{"compound": "Ge3S4Se2", "space_group": "P3m1", "method": "HSE", "calculated energy band gap [eV]": 0.66}
{"compound": "Ga2AlBP4", "space_group": "R3m, no. 160", "system": "(11-20)-plane biaxial strain: -1.5%", "method": "GGA-PBEsol", "calculated energy band gap [eV]": 0.70}
{"compound": "Ga2As2STe5", "space_group": "R3m, no. 160", "method": "r²SCAN", "calculated energy band gap [eV]": 0.00}
{"compound": "PbAt2", "space_group": "P63mc", "system": "+1.2% uniaxial strain along [11-20]", "method": "CAM-B3LYP", "calculated energy band gap [eV]": 4.53}
{"compound": "LiLa2CuO2S2", "space_group": "P-4m2, no. 115", "method": "HISS", "calculated energy band gap [eV]": 3.81}
{"compound": "LaAgCdSb2", "space_group": "P3m1", "system": "+4.5% shear strain between [11-20] and [1-100]", "method": "DD-r2SCANH", "calculated energy band gap [eV]": 0.59}
{"compound": "Na2LiRhCl6", "space_group": "R3, no. 146", "system": "uniaxially strained by -0.8% along [0001]", "method": "HSE", "calculated energy band gap [eV]": 3.72}
{"compound": "SnSi7", "space_group": "Cm, no. 8", "system": "(001)-plane biaxial strain: +0.8%", "method": "GW (G0W0@HSE06)", "calculated energy band gap [eV]": 0.92}
{"compound": "chalcopyrite MgSiP2", "space_group": "I-42d, no. 122", "method": "WC", "calculated energy band gap [eV]": 1.15, "experiment": "band gap 2.03 eV (chalcopyrite, 298 K, pseudodirect, E perpendicular to c, photoconductivity)"}
{"compound": "HfTaGe", "space_group": "Ima2, no. 46", "method": "HSE", "calculated energy band gap [eV]": 0.00}
{"compound": "CsLiMnTe2", "space_group": "I-4m2, no. 119", "system": "(001)-plane biaxial strain: +1.6%", "method": "PBEsol+U", "remark": "not the ground state", "calculated energy band gap [eV]": 1.63}
{"compound": "RbRaF6", "space_group": "Pm-3", "system": "-1% uniaxial strain along [001]", "method": "mBEEF", "calculated energy band gap [eV]": 0.00}
{"compound": "YBi3O4Se2", "space_group": "Amm2, no. 38", "method": "LDA", "calculated energy band gap [eV]": 1.28}
{"compound": "Al4P3Sb", "space_group": "Amm2", "system": "-1.2% uniaxial strain along [100]", "method": "WC", "remark": "doubtful: the gap is so narrow that the bands may be crossed or inverted", "calculated energy band gap [eV]": 0.09}
{"compound": "Al3GaS4Se2", "space_group": "Cm, no. 8", "method": "RS-DDH", "calculated energy band gap [eV]": 4.12}
{"compound": "La2Br4ICl", "space_group": "Amm2, no. 38", "system": "pressurized to 2 GPa", "method": "GGA-PBEsol", "calculated energy band gap [eV]": 2.15}
{"compound": "ferruccite (NaBF4)", "space_group": "Cmcm", "method": "HSE", "calculated energy band gap [eV]": 10.26}
{"compound": "La2Ag3Cu", "space_group": "Cm, no. 8", "method": "HSE", "calculated energy band gap [eV]": 0.00}
{"compound": "Y2Pd2O5", "space_group": "P42/m, no. 84", "method": "r²SCAN", "calculated energy band gap [eV]": 1.56}
{"compound": "KAsF6", "space_group": "R-3, no. 148", "system": "uniaxially strained by +3% along [0001]", "method": "DD-PBE0", "calculated energy band gap [eV]": 12.44}
{"compound": "ZrTi2Nb6", "space_group": "Fmmm", "method": "WC", "calculated energy band gap [eV]": 0.00}
{"compound": "SbNS2F6", "space_group": "C2/m, no. 12", "system": "pressurized to 1 GPa", "method": "TASK", "calculated energy band gap [eV]": 3.08}
{"compound": "HfZr2S3Se3", "space_group": "P3m1", "method": "rVV10", "calculated energy band gap [eV]": 0.60}
{"compound": "Sn3PbS3Se", "space_group": "Cm", "method": "HSE", "calculated energy band gap [eV]": 0.39}
{"compound": "AuIrO2", "space_group": "P63/mmc, no. 194", "method": "GGA-PBEsol", "calculated energy band gap [eV]": 0.57}
{"compound": "SrCuO6I", "space_group": "P312, no. 149", "system": "uniaxially strained by +1.5% along [1-100]", "method": "HSE", "remark": "doubtful: two programs disagree under PBEsol", "calculated energy band gap [eV]": 2.66}
{"compound": "WC-type MoP", "system": "(11-20)-plane biaxial strain: +1.5%", "method": "HSE03", "calculated energy band gap [eV]": 0.00, "experiment": "unstrained MoP (P-6m2): band gap 0 eV (a metal, no gap)"}
{"compound": "CaZnOS", "space_group": "P63mc, no. 186", "system": "uniaxially strained by +0.75% along [11-20]", "method": "SCAN0", "calculated energy band gap [eV]": 5.03, "experiment": "CaZnOS (P63mc): optical gap 4.5 eV (the peak of the host exciton's band, not its onset, at 10 K, by luminescence excitation spectroscopy, on a powder)"}
{"compound": "NiO2F2", "space_group": "P-1", "system": "-2.4% uniaxial strain along [010]", "method": "MS-B86bl", "calculated energy band gap [eV]": 1.07}
{"compound": "SnAsS3", "space_group": "R-3", "method": "optB88-vdW", "calculated energy band gap [eV]": 0.53}
{"compound": "Zr2NbC2N", "space_group": "I4/mmm, no. 139", "method": "BEEF-vdW", "calculated energy band gap [eV]": 0.00}
{"compound": "Sr2IrCuN2", "space_group": "Pmmm, no. 47", "system": "at the lattice parameters of Ca2IrCuN2", "method": "WC", "calculated energy band gap [eV]": 0.00}